Calculated properties

DFT (r2SCAN) run on galena (PbS) [Fm-3m], (001) surface, 5.9 Å film finished: ionization potential = 4.66 eV [experiment: PbS (Fm-3m): ionisation energy 5 eV (photoemission threshold)]
optB86b-vdW run on HfNbO4 [Pmmn], (010) surface, 7.2 Å film finished: ionization potential = 3.59 eV
WC run on Al₂CTe [R3m], (112̄0) facet, thickness t = 3.6 Å finished: ionization potential = 4.91 eV
DFT (r2SCAN) run on In₂BSb₃ [Imm2], (100) facet, thickness t = 6.3 Å finished: ionization potential = 4.66 eV
DFT (PBEsol) run on BaCdAsF [P4/nmm], (100) facet, thickness t = 6.6 Å finished: ionization potential = 3.56 eV
hybrid DFT (HSE06) run on Pb6S5Se [P-3m1], (10-10) surface, 7.3 Å film finished: ionization potential = 5.48 eV
DFT (r2SCAN) run on Bi₂AsSbSe₃Te₃, free-standing 2D crystal (remark: doubtful) finished: ionization potential = 5.72 eV
DFT (LDA) run on diamond (C), (111) facet, H-capped slab of thickness 18.6 Å finished: ionization potential = 3.70 eV
RPBE run on InAlPSb [R3m], (112̄0) facet, thickness t = 6.3 Å finished: ionization potential = 4.72 eV
DFT (LDA) run on ε-GaSe, free-standing 2D crystal, layer number N = 1 finished: ionization potential = 6.06 eV [experiment: GaSe (P-6m2): ionisation energy 5.4 eV (ultraviolet photoemission in ultrahigh vacuum)]
PBE0@PBE run on SiSe2 [I-42d], (110) surface, 12.1 Å film finished: ionization potential = 7.26 eV
DFT (PBEsol) run on 2H-SiC [P6₃mc], (112̄0) facet, H-capped slab of thickness 9.2 Å finished: ionization potential = 5.08 eV